CdHg₄STe₄ (Imm2)
functional: DFT-LDA
volume: 32 Å³/atom

strontium lead oxide SrPb₃O₄ (I4mm)
functional: DFT (PBEsol)
remark: doubtful: it relaxed to a cell whose proportions differ from the given one's by over 8%
volume: 20 Å³/atom

Sr₂SiF₈ (C2/m), +3% uniaxial strain along [001]
functional: TM
volume: 14 Å³/atom

magnesium mercury sulfide Mg₃HgS₄ (P-43m)
functional: PET-MAD-S 1.6 (machine-learned potential)
volume: 23 Å³/atom

InAlAsSb (Pmm2)
functional: AM05
volume: 29 Å³/atom

KRbAl2O4 (I-4)
functional: MACE-MPA-0 (machine-learned potential)
volume: 16 Å³/atom

yttrium iron gallium carbide YFe₂Ga₂C (P4/mmm)
functional: DFT-LDA
volume: 13 Å³/atom

K₂CdFCl₃ (Immm)
functional: SevenNet-l3i5 (machine-learned potential)
volume: 27 Å³/atom

Cu2GeSSe2 (Cmc21), -1.2% biaxial strain in the (010) plane
functional: DFT (PBEsol)
volume: 20 Å³/atom

tetragonal SrHfO3 (I4/mcm), +1.5% biaxial strain in the (110) plane
functional: PET-OMat-S (machine-learned potential)
volume: 14 Å³/atom

gallium(III) phosphide (P4₂/mnm)
functional: GFN1-xTB (tight binding)
volume: 24 Å³/atom
experiment: GaP (F-43m): volume = 20.24 Å³/atom (diffraction)

calcium magnesium sulfide CaMgS₂ (Cmcm)
functional: PET-MAD-S 1.6 (machine-learned potential)
volume: 22 Å³/atom

MgZnSSe (P6₃mc)
functional: r2SCAN meta-GGA
volume: 23 Å³/atom

KHO (P21)
functional: DFT (PBEsol)
volume: 13 Å³/atom
experiment: KHO (P21/c): volume = 14.04 Å³/atom (diffraction)

Ta-Cu-In compound Ta₂Cu₂In (I4/mmm)
functional: r2SCAN meta-GGA
volume: 17 Å³/atom

zinc-blende beryllium telluride, -0.75% uniaxial strain along [110]
functional: PET-OMat-S (machine-learned potential)
volume: 23 Å³/atom